First-principles data

monoclinic Cs4Li3AgTi2Te8 (space group C2, No. 5), +2% biaxial strain parallel to (001) by r2SCAN => lattice parameter a 13.50 Å, cell length b 13.67 Å, lattice parameter c 8.145 Å, density 4.317 g cm⁻³, mean nearest-neighbour distance 2.954 Å, shortest Te–neighbor distance in the first coordination shell 2.622 Å
monoclinic C4H10N2S4 (space group P21/c, No. 14), at a pressure of 8 GPa by vdW-DF3-opt2 (remark: without LO-TO splitting) => maximum zone-center phonon frequency (no LO-TO splitting) 3300 cm⁻¹
rhombohedral Pb4SnSe5 (space group R-3m, No. 166) by HSE06 => theoretical energy gap 0.56 eV
monoclinic Sr2VNbO6 (space group C2/m, No. 12), in the ferromagnetic phase by v2-sregTM (remark: doubtful) => near-EF spin polarization 61.80 %, maximum site-projected spin moment 1.424 Bohr magnetons
orthorhombic Y2FeC (space group Immm, No. 71), ferromagnetic (001) planes stacked antiferromagnetically by PBEsol => net magnetization 0.00 μ_B/atom
rhombohedral Zn2LaBiO6 (space group R-3, No. 148) by PBEsol => c33 176.9 GPa, c44 43.46 GPa, νH 0.343, aggregate compressional wave velocity VP 5.331 km s⁻¹, isotropic aggregate VS 2.604 km s⁻¹, θD^el 359.9 K
monoclinic ScTaCoSi2 (space group C2/m, No. 12), +1% biaxial strain parallel to (010) by MS-B86bl => D(E) averaged from about 0.2 eV below to about 0.2 eV above EF 0.645 states/eV per atom
InMnGaBr6 (space group P312) by LDA => GH 8.89 GPa, VRH Young's modulus 23.76 GPa, c11 48.78 GPa, c12 25.60 GPa, c13 18.47 GPa, c33 21.75 GPa
tetragonal IrSe2 (space group P42/mnm, No. 136) by LDA => volume per atom 20.2 Å³ per atom [measured: IrSe2 (Pnma): volume 19.35 Å³/atom (diffraction)]
Ga2Te3, freestanding sheet by r2SCAN => theoretical energy gap 0.44 eV
trigonal Ga2Al2Se3S (space group P3m1, No. 156) by r2SCAN+D3(BJ) => volume per atom 23.9 Å³ per atom
tetragonal LaY3Ag2 (space group P4/mmm, No. 123), +3.6% [110] uniaxial strain by r2SCAN => lattice parameter a 3.675 Å, lattice parameter c 12.53 Å, density 6.102 g cm⁻³, mean nearest-neighbour distance 3.185 Å, shortest Y–neighbor distance in the first coordination shell 3.077 Å, maximum distance from Y to its first-shell neighbors 3.223 Å
orthorhombic TaNb3W2Mo6 (space group Immm, No. 71), at a pressure of 6 GPa by SOGGA => D(E) averaged from about 0.4 eV below to about 0.4 eV above EF 0.507 states/eV per atom
trigonal WTi2S2Se4 (space group P3m1, No. 156) by LDA => theoretical energy gap 0.00 eV
monoclinic HfZrS2Se2 (space group P2/m, No. 10) by r2SCAN+rVV10 (remark: doubtful: it includes the strain energy of another functional's geometry) => ΔEf -1.72 eV atom⁻¹
rhombohedral CS14 (space group R-3m, No. 166), at a pressure of 3 GPa by PBEsol+D3(BJ) => lowest zone-centre optic mode frequency (negative when imaginary) 46.16 cm⁻¹
monoclinic Ag2Al2SeS3 (space group C2/m, No. 12) by vdW-DF3-opt2 => CBM effective mass 0.47 m_0
SnTiSe4 (space group C2) by r2SCAN+D3(BJ) => average nearest-neighbor distance at the 6-coordinate Sn site 2.690 Å
Pt5Ga3 (space group Pbam), -2% uniaxial strain along [001] by r2SCAN+SOC => D(E) averaged from about 0.4 eV below to about 0.4 eV above EF 0.277 states/eV per atom
Ag3Al5 (space group Cm), -1% biaxial strain in the (001) plane by r2SCAN => lattice parameter a 17.73 Å, cell length b 2.893 Å, lattice parameter c 5.069 Å, density 5.885 g cm⁻³, mean nearest-neighbour distance 2.729 Å, shortest Ag–neighbor distance in the first coordination shell 2.711 Å
trigonal RaMgPH (space group P3m1, No. 156) by DD-RSH-CAM => theoretical direct gap Eg,dir 3.132 eV
rhombohedral Sr3RuSe6 (space group R-3c, No. 167) by AM05 (remark: doubtful: it includes the strain energy of another functional's geometry) => ΔEf -1.15 eV atom⁻¹
trigonal RbAlSe2O8 (space group P-3m1, No. 164) by PBEsol => lowest zone-centre optic mode frequency (negative when imaginary) -148.2 cm⁻¹
monoclinic Fe2Co7Pt3 (space group Cm, No. 8), -3% biaxial strain parallel to (001) by r2SCAN => D(E) averaged from about 0.4 eV below to about 0.4 eV above EF 0.792 states/eV per atom, near-EF spin polarization -65.55 %, maximum site-projected spin moment 2.961 Bohr magnetons
wurtzite ZnSe (space group P63mc, No. 186), -0.75% [1-100] uniaxial strain by PET-MAD-S 1.6+D3(BJ) (machine-learned potential) => ΔE vs. the undeformed cell 0.296 meV atom⁻¹, applied uniaxial stress (σ > 0 for tension) -0.582 GPa
tetragonal BaNb5O8 (space group P4/m, No. 83), +1.5% biaxial strain parallel to (001) by HSE06 => volume per atom 13.1 Å³ per atom
C2H6Cd (space group P21/c), at 4 GPa by rVV10 (remark: without LO-TO splitting) => maximum zone-center phonon frequency (no LO-TO splitting) 3113 cm⁻¹
tetragonal La2Pd4Sn3Si (space group P-4m2, No. 115) by PBEsol => volume per atom 21.1 Å³ per atom
trigonal Sn3STe5 (space group P3m1, No. 156) by rev-vdW-DF2 => density 6.431 g cm⁻³, mean nearest-neighbour distance 2.987 Å, lattice parameter a 4.257 Å, lattice parameter c 16.89 Å, average distance from the Sn site to its first coordination shell 2.997 Å
orthorhombic SbGaNAs (space group Pmm2, No. 25) by vdW-DF-cx (remark: doubtful) => D(E) averaged from about 0.4 eV below to about 0.4 eV above EF 0.308 states/eV per atom
hexagonal Ag2Si3 (space group P63/mmc, No. 194) by PET-OMAD-S (machine-learned potential) => c11 129.8 GPa, c12 66.84 GPa, c13 69.84 GPa, c33 98.34 GPa, c44 -1.10 GPa
orthorhombic Hf4Fe4Au2Rh2AlIn3 (space group Fmm2, No. 42) by HSE12s => D(E) averaged from about 0.4 eV below to about 0.4 eV above EF 0.198 states/eV per atom, near-EF spin polarization 51.02 %, maximum site-projected spin moment 2.984 Bohr magnetons